{"compound": "hexagonal Mg2PCl", "space_group": "P-6m2", "system": "(11-20) surface plane, film thickness 11.2 Å", "method": "DFT-LDA", "electron affinity [eV]": 3.79}
{"compound": "CuPt-ordered InGaSb2", "space_group": "R3m", "system": "(11-20) surface, 4.5 Å film", "method": "HSE", "ionization potential (IP) [eV]": 5.24}
{"compound": "monoclinic Cu2In2S3Se", "space_group": "C2", "system": "neutral sulfur vacancy (site 1 of 2), 32-atom supercell", "method": "GGA-PBEsol", "computed max. energy gap near EF [eV]": 0.354, "computed energy of the lowest unoccupied state relative to the highest occupied state [eV]": 0.354, "experiment": "CuInSe0.5S1.5 (alloy, I-42d): band gap = 1.33 eV (film, 295 K, optical transmission)"}
{"compound": "orthorhombic Ni3Fe intermetallic", "space_group": "Pmmn", "system": "(100) surface plane, film thickness 8.0 Å", "method": "r²SCAN", "vacuum work function [eV]": 5.05}
{"compound": "CsCNS", "space_group": "Pnma", "system": "(100) surface, 7.9 Å film", "method": "r²SCAN", "specific surface energy [J/m²]": 0.13}
{"compound": "orthorhombic V2AlO4 (vanadium aluminum oxide)", "space_group": "Imma", "system": "manganese on the vanadium site (6-fold site), 1 out of 8", "method": "r²SCAN", "substitution energy [eV]": 1.05}
{"compound": "AlBP2", "system": "sheet", "method": "HSE", "electron affinity [eV]": 3.38}
{"compound": "CaZn2Cu3", "space_group": "Cmmm", "method": "r²SCAN", "cell volume per atom [Å³/atom]": 15.7}